Simulation summary

| crystal | symmetry | case | method | average volume per atom [Å3/atom] | measured |
|---|---|---|---|---|---|
| Mg3AgGa2Al3 | P-62m | - | hybrid DFT (HSE06) | 18.6 | - |
| Ca2AuCuP2 | P-6m2 | - | hybrid DFT (HSE06) | 19.8 | - |
| orthorhombic BClSe | Amm2, orthorhombic | - | DFT (LDA) | 22.5 | - |
| GaBP2 | P3m1 | - | PET-OMAD-S (machine-learned potential) | 15.5 | - |
| trigonal HfIn$_3$Ti$_2$ | P-3m1, trigonal | - | PET-OMat-S (machine-learned potential) | 20.5 | - |
| trigonal AlB$_2$P$_3$ | P3m1, trigonal | - | DFT (LDA) | 14.0 | - |
| rhombohedral F$_6$NiSn | R-3, rhombohedral | under 5 GPa | DFT-PBEsol | 11.6 | F6NiSn (R-3) at ambient pressure: volume = 13.18 Å³/atom (diffraction) |
| tetragonal P$_2$PtSi | P-4m2, tetragonal | - | DFT (r2SCAN) | 18.3 | - |
| monoclinic I$_6$Mn$_2$Pb | C2/m, monoclinic | - | r2SCAN+rVV10 | 36.8 | - |
| CaMgS2 | R-3m | - | PET-OMat-S (machine-learned potential) | 20.5 | - |
| Sr2PbO4 | P21/m | - | hybrid DFT (HSE06) | 18.9 | Sr2PbO4 (Pbam): volume = 15.47 Å³/atom (diffraction) |
| tetragonal AgAu$_3$Ca$_8$ | P422, tetragonal | - | DFT-PBEsol | 28.7 | - |